Calculated properties

Task: estimate the DFT-r2SCAN result for Te incorporated on the Sb sublattice in tetragonal MgTiNi2Sb2 (space group #122) (6.25% Te).
Answer: lattice constant a 5.956 Å, lattice constant c 11.93 Å, mean distance from the doped site to its 10 nearest neighbours 2.838 Å and change in volume per atom 0.125 %

Q: What does BLYP give for Br incorporated on the S sublattice (4-fold site) in lacunar spinel V4AlS8 (space group #216) (1 in 16)?
A: The density of states within about 0.4 eV of the Fermi level is 0.443 states/eV per atom, the spin polarisation near the Fermi level is -17.01 %, the net spin moment of the cell is 8.845 μB and the largest spin moment on one atom is 1.411 μB.

Q: What does r2SCAN+SOC give for a (010) slab of monoclinic Tl5BiTe4 (space group #12) (9.0 Å film) (remark: doubtful: it includes the strain energy of another functional's geometry)?
A: The surface energy is 0.2 J/m2.

Task: estimate the DFT-HSE06 result for the (11-20) surface of Sc2AsS (space group R-3m) (7.5 Å film).
Answer: calculated band gap 0.0 eV

Task: estimate the r2SCAN+rVV10 result for Sb incorporated on the Te sublattice (site 3 of 4) in monoclinic TaMo3S4Te4 (space group #6) (1 in 8).
Answer: density of states within about 0.4 eV of the Fermi level 0.293 states/eV per atom

Task: estimate the DFT-PBEsol result for tetragonal SrMg4 (space group #87).
Answer: volume 27 Å³/atom
When SrMg4 (P63/mmc) is measured, the volume is 30.15 Å³/atom (diffraction).

Task: estimate the r2SCAN+SOC result for a sheet of HfZrTaS6 (space group P312) (1 layer).
Answer: density of states within about 0.2 eV of the Fermi level 0.417 states/eV per atom

Task: estimate the DFT-r2SCAN result for monoclinic AlGa3N3P (space group #6).
Answer: density 4.852 g/cm³, mean distance to the nearest neighbour 1.978 Å, lattice constant a 5.453 Å, lattice constant b 3.337 Å, lattice constant c 5.816 Å and β of the conventional cell 90.18 °